{"formula": "cubic Fe₅Y₃O₁₂", "sg": "Ia-3d", "xc": "r2SCAN", "formation energy from the elements [eV/atom]": -2.48, "measured": "formation enthalpy -4980 kJ/mol (cubic garnet, powder, 298 K, oxide melt drop solution calorimetry)"}
{"formula": "tetragonal Y₅SbBi₄", "sg": "I4/m", "xc": "r2SCAN", "formation energy from the elements [eV/atom]": -1.20}
{"formula": "Ba2ZnAl", "sg": "Imm2", "xc": "PET-OMat-S (machine-learned potential)", "formation energy from the elements [eV/atom]": -0.15}
{"formula": "trigonal PbGe₃", "sg": "P3m1", "xc": "LAK", "remark": "doubtful: it includes the strain energy of another functional's geometry", "formation energy from the elements [eV/atom]": 0.14}